Compound & Symmetry & System & expt. & Theory & Remark & Result \\
\hline
TiGaSi & Cmcm & - & - & DFT-r2SCAN & - & electronic DOS in a window of about ±0.2 eV centered on the Fermi energy 0.487 states/eV per atom \\
Rh3Ir & Pm-3m & - & - & DFT (LDA) & - & electronic DOS in a window of about ±0.2 eV centered on the Fermi energy 1.257 states/eV per atom; average electron speed at the Fermi level 5.130 10⁵ m/s \\
RbSr2TaO5 & Immm & - & - & DFT-HSE06 & - & lowest optical-branch frequency at the BZ center (negative for an imaginary mode) 73.31 cm-1 \\
Ga4Al3NP6 & R3m & - & - & r2SCAN0 & - & calculated smallest direct gap 2.121 eV \\
Pb4CdSTe4 & R-3m & biaxial ε∥ = +0.8%, (0001) plane & - & DFT-HSE06 & - & ε⊥ (normal to the (0001) plane) -0.841 % \\
WSe2O & P4/mmm & - & - & DFT-PBEsol & - & electronic DOS in a window of about ±0.4 eV centered on the Fermi energy 0.347 states/eV per atom; frequency of the highest optical mode at Γ in the computed cell 821.5 cm-1 \\
Mg2NbRh4In & P4/mmm & - & - & rVV10 & doubtful: the average over energy may be far from the value at the Fermi level itself, and can even change the other way & electronic DOS in a window of about ±0.2 eV centered on the Fermi energy 0.295 states/eV per atom \\
SnHg2ZnTe4 & P-4m2 & - & - & DFT (LDA) & without LO-TO splitting & highest optical phonon frequency at Γ 175 cm-1 \\
Mo2AlRh & P4/mmm & - & - & DFT-HSE06 & - & calculated electronic band gap 0.00 eV \\
Zr2Au3In2 & R-3m & - & - & DFT-PBEsol & without LO-TO splitting & highest optical phonon frequency at Γ 166 cm-1 \\
TlPO4 & Cmcm & - & volume = 12.73 Å³/atom (diffraction) & SOGGA11 & - & V/N 14.6 Å³ per atom \\
ordered CsCuTe0.75Se0.25 & Cm & uniaxially strained by -3% along [100] & - & DFT-r2SCAN & - & V/N 40.6 Å³ per atom \\
NaAuF2 & R-3m & - & - & DFT-r2SCAN & - & V/N 14.9 Å³ per atom \\
MnFe5Al3 & Fmm2 & - & - & PET-OMat-S (machine-learned potential) & doubtful: the cell and its end members may not have kept one structure & enthalpy of mixing ΔH_mix from the I4/mmm end members Mn2Al and Fe2Al 50.63 meV atom⁻¹ \\
Ca3N2 & R-3c & - & Ca3N2 (Ia-3): formation enthalpy = -431 kJ/mol, or -0.893 eV/atom (298 K, Barin thermochemical tables) & DFT (LDA) & doubtful: it includes the strain energy of another functional's geometry & formation energy per atom -1.10 eV per atom \\
Zr2VTa & R-3m & - & - & DFT-r2SCAN & not the ground state & formation energy per atom 0.17 eV per atom \\
HfZr2Pt3Ni3Zn3 & Imm2 & - & - & PET-OMat-S (machine-learned potential) & - & V/N 15.6 Å³ per atom \\
CrGe & P213 & +0.5% biaxial strain in the (001) plane & - & DFT-PBEsol & without LO-TO splitting & highest optical phonon frequency at Γ 333 cm-1 \\
As4SiS8 & F-43m & - & - & DFT-PBEsol & - & low-frequency dielectric constant 24.5 \\
ordered Ga0.25Al0.75N & Cm & - & Ga0.25Al0.75N (alloy, P63mc): band gap = 5.2 eV (film, doped, 295 K, photoluminescence) & ωB97X & - & calculated electronic band gap 10.10 eV \\
RbAsTe2 & R3m & - & - & DFT-r2SCAN & - & effective mass of electrons 0.13 m_e \\
TlInPbBr2I2 & Cm & - & - & r2SCANh & - & calculated electronic band gap 2.56 eV \\
HgHfCl6 & R-3 & - & - & DFT (LDA) & - & V/N 23.0 Å³ per atom \\
LiAuO2 & Cmcm & - & - & DD-r2SCANH & - & calculated electronic band gap 3.00 eV \\
RbSc2Cl7 & Cmmm & - & - & DFT-r2SCAN & - & lattice parameter along the a axis 8.074 angstrom; unit-cell parameter b 13.12 angstrom; unit-cell parameter c 4.990 angstrom; theoretical density 2.660 g/cc; mean nearest-neighbor separation 2.647 angstrom; minimum distance from Rb to its nearest neighbors 3.466 angstrom \\
LaMo2Ge2C & P4/mmm & - & - & DFT-HSE06 & - & calculated electronic band gap 0.00 eV \\
Mg2ZnS3 & Cc & on the lattice of Mg2ZnSe3 & - & ωB97X & - & calculated smallest direct gap 7.862 eV \\
Mg3SSe2 & Immm & - & - & DFT-r2SCAN & - & lowest optical-branch frequency at the BZ center (negative for an imaginary mode) 114.0 cm-1; directionally averaged lattice thermal conductivity κL at room temperature 6.143 W/(m·K); isotropic average of the lattice thermal conductivity tensor at room temperature in the absence of isotopic disorder 6.260 W/(m·K) \\
normal spinel ZnV2O4 & - & - & ordered moment = 0.8 μB (for V) & TASK & not the ground state & electronic DOS in a window of about ±0.4 eV centered on the Fermi energy 0.544 states/eV per atom; spin polarization near the Fermi level 100 %; highest spin moment of any atom 1.979 μB \\
RbTlGe2Cl6 & R3 & - & - & DFT-r2SCAN & doubtful: it relaxed to a cell whose proportions differ from the given one's by over 8%; without LO-TO splitting & highest optical phonon frequency at Γ 311 cm-1 \\
ordered In0.25Ga0.75As0.25Sb0.75 & R3m & - & - & optB88-vdW & - & electronic DOS in a window of about ±0.2 eV centered on the Fermi energy 0.062 states/eV per atom \\
CdB2PbO6 & R-3 & +1.2% biaxial strain in the (10-10) plane & - & DFT-r2SCAN & - & unit-cell parameter c 16.28 angstrom; theoretical density 6.335 g/cc; mean nearest-neighbor separation 1.550 angstrom; minimum distance from B to its nearest neighbors 1.377 angstrom; maximum first-shell bond length around boron 1.379 angstrom; ε⊥ (normal to the (10-10) plane) -1.007 % \\